Calculated properties

Mg2AgInSe4 in I-42m, at 4 GPa / r²SCAN / mean atomic volume 25.3 Å^3/atom
cubic lithium scandium platinum silicide (LiScPtSi) in F-43m, (001) biaxial strain, ε = -1% / WC / mean atomic volume 14.5 Å^3/atom
tetragonal Pd-Ni-Sn compound PdNiSn in P4/nmm / LDA / mean atomic volume 15.2 Å^3/atom
tetragonal ordered Mg0.5Zn0.5S0.5Se0.5 in P-4m2, (001) biaxial strain, ε = +3% / PBEsol / mean atomic volume 22.9 Å^3/atom
rhombohedral Sr-Rh-Zn compound SrRh2Zn in R-3m / vdW-DF-cx / mean atomic volume 21.5 Å^3/atom
tetragonal cadmium antimonide (CdSb2) in P4_32_12 / PBEsol / mean atomic volume 35.0 Å^3/atom
cubic Co-Sn compound CoSn2 in Fm-3m, (001) biaxial strain, ε = -1% / optB88-vdW / mean atomic volume 20.6 Å^3/atom [experiment: unstrained CoSn2 (I4/mcm): volume = 18.42 Å³/atom (diffraction)]
tetragonal hafnium niobium carbide (Hf3NbC4) in P4/mmm / WC / mean atomic volume 12.0 Å^3/atom
tetragonal Ca-Sc-Rh compound CaScRh2 in P4/mmm / r²SCAN / mean atomic volume 18.0 Å^3/atom
Cr4PdGaS8 in F-43m / PBEsol / mean atomic volume 17.1 Å^3/atom
orthorhombic Ca3Te2Se in Immm / r²SCAN / mean atomic volume 30.3 Å^3/atom
rhombohedral Y2SH4 in R-3m / LDA / mean atomic volume 11.2 Å^3/atom
tetragonal ordered ZnSn0.5Si0.5As2 in I-42m / r²SCAN / mean atomic volume 23.2 Å^3/atom
orthorhombic Ru-Rh compound RuRh in Pmmn / SOGGA / mean atomic volume 13.3 Å^3/atom
tetragonal Sc-Zr-Cu compound Sc2ZrCu3 in P4/mmm / r²SCAN / mean atomic volume 17.1 Å^3/atom
tetragonal Nb-W-Pt compound Nb6WPt in I4/mmm / PBEsol / mean atomic volume 16.9 Å^3/atom